C28H20N2O4 (C2/c): theory against experiment

Volume
- calculated, r2SCAN+D3(BJ): 9.263 Å³/atom
- calculated, rVV10: 9.298 Å³/atom
- calculated, PET-OMat-S+D3(BJ) (machine-learned potential): 9.425 Å³/atom
- calculated, HSE06+D3(BJ): 9.403 Å³/atom
- lab: 9.51 Å³/atom (123 K, diffraction)